First-principles data

WO2F2 in Cmcm
functional: HSE06
theoretical band gap: 4.23 eV

CdNa₂Cl₄ in Pbam
functional: HSE06
theoretical band gap: 5.15 eV

CuSeCN in P6₃mc
functional: HSE06
theoretical band gap: 3.10 eV

Tl2HgGeSe4 in I-42m
functional: HSE06
theoretical band gap: 1.17 eV
experiment: band gap 1.28 eV (tetragonal I-42m, 300 K, optical absorption)

RbKTa2O6 in R3m
functional: DD-r²SCANH with spin-orbit coupling
theoretical band gap: 4.30 eV

Mg₇H₁₀F₄ in C2/m
functional: HSE06
theoretical band gap: 5.92 eV

ZrLi₂P₂ in P3̄m1
functional: HSE06
theoretical band gap: 0.06 eV

Sc2H2O in P-3m1
functional: r²SCAN
theoretical band gap: 0.00 eV

LaTeCl in P4/nmm
functional: HSE06
theoretical band gap: 1.21 eV

YLaCs₂S₄ in R3̄m
functional: DD-RSH-CAM with spin-orbit coupling
theoretical band gap: 3.89 eV

AgMoO2(AsO4) in Pca21
functional: r²SCANh
theoretical band gap: 2.74 eV

LiBa4Nb3O12 in P63mc
functional: HSE06
theoretical band gap: 4.16 eV

TiCuCsSe₃ in Cmc2₁, start: r²SCAN
functional: GW (G₀W₀@r²SCAN)
theoretical band gap: 0.98 eV

Y₂Ge₂O₇ in Cmc2₁, NSP calculation
functional: r²SCAN
theoretical band gap: 3.53 eV

AgK₃Cl₄ in R3m
functional: HSE06
theoretical band gap: 4.27 eV

BaCN2 in I4/mcm
functional: G0W0 with spin-orbit coupling
theoretical band gap: 4.69 eV